Q: What does DFT (r2SCAN) give for Hf$_6$CoGa$_2$ (space group P$\bar{6}$2m, no. 189)?
A: The a-axis lattice constant is 7.709 Å, the lattice constant c is 3.317 Å, the calculated density is 12.35 g cm⁻³, the nearest-neighbor distance averaged over all atoms is 2.725 Å, the shortest Co–neighbor distance in the first coordination shell is 2.533 Å and the largest Co–ligand distance in the first coordination shell is 2.533 Å.

Task: estimate the DFT (r2SCAN) result for MgNiGaO$_4$ (space group Imma, no. 74).
Answer: largest Mg–ligand distance in the first coordination shell 2.033 Å

As measured, unstrained CuBS2 (I-42d) has a band gap of 3.61 eV (powder, UV-Vis diffuse reflectance).
Q: What does v2-sregTM give for CuBS$_2$ (space group P2$_1$, no. 4) (uniaxially strained by +1.5% along [001])?
A: The calculated min. direct gap is 1.330 eV.

Task: estimate the PET-OMat-S (machine-learned potential) result for Pb$_3$Cu$_2$Zn$_2$P$_4$ (space group P$\bar{3}$m1, no. 164) (remark: without LO-TO splitting).
Answer: maximum zone-center phonon frequency (no LO-TO splitting) 267 cm^-1

Task: estimate the PET-OMat-S (machine-learned potential) result for La$_3$NbO$_7$ (space group Pnma, no. 62) ((100)-plane biaxial strain: -1.2%).
Answer: strain energy 2.712 meV per atom and ⟨σ$_∥$⟩ (tension positive) -2.345 GPa

Q: What does DFT-PBEsol give for Li$_5$PS$_4$Cl$_2$ (space group Amm2, no. 38) (uniaxially strained by -1.5% along [010])?
A: The calculated min. direct gap is 2.658 eV.

Task: estimate the DFT (r2SCAN) result for Ga$_2$AlAs$_2$P (space group Imm2, no. 44) (remark: doubtful).
Answer: conduction-band effective mass 0.36 m₀

Q: What does r2SCAN-L give for Ba3Ta2CrO9 (space group P-3m1) (-2% uniaxial strain along [0001])?
A: The calculated E$_g$ is 0.00 eV.

Task: estimate the DFT-PBEsol result for Ag$_7$Al$_3$ (space group C2/m, no. 12) (under +2.25% shear between [001] and [010]) (remark: doubtful).
Answer: density of states N(E) averaged over approximately E$_F$ ± 0.2 eV 0.238 states/eV per atom

Task: estimate the optB88-vdW result for Mg$_4$Hf$_4$Cu$_3$AgIn$_4$ (space group P$\bar{4}$3m, no. 215) (remark: doubtful: it includes the strain energy of another functional's geometry).
Answer: ΔH$_f$ -0.03 eV/atom

Task: estimate the BLYP result for Ca2TiSnPN3 (space group Pm) (remark: doubtful: the gap is so narrow that the bands may be crossed or inverted).
Answer: calculated min. direct gap 0.176 eV

Q: What does SevenNet-0 (machine-learned potential) give for VMn$_3$Se$_6$ (space group R$\bar{3}$, no. 148)?
A: The Voigt–Reuss–Hill shear modulus is 26.72 GPa, the VRH Young's modulus is 66.96 GPa, the C$_{11}$ is 79.16 GPa, the C$_{12}$ is 23.95 GPa, the C$_{13}$ is 30.05 GPa and the C$_{33}$ is 80.58 GPa.

Task: estimate the DFT-PBEsol result for Ir2NiCu2Al5 (space group Cm) (-1.5% biaxial strain in the (010) plane).
Answer: volume 13.8 Å³ per atom

Task: estimate the DFT-PBEsol result for Ti$_2$Pd$_2$GaSb (space group Ama2, no. 40) (pressure: 10 GPa).
Answer: volume 17.1 Å³ per atom

Q: What does DFT-PBEsol give for Zr$_3$NbCN$_3$ (space group Amm2, no. 38)?
A: The volume is 11.7 Å³ per atom.

Q: What does PBEsol+DMFT give for TiFe$_3$Cd$_2$ (space group P4/mmm, no. 123) (using the TiFe$_3$Al$_2$ cell parameters)?
A: The largest long-lived d-shell local moment in the paramagnetic state is 1.453 μ_B, the maximum instantaneous local moment of a d shell is 2.071 μ_B and the quasiparticle mass enhancement is 2.441.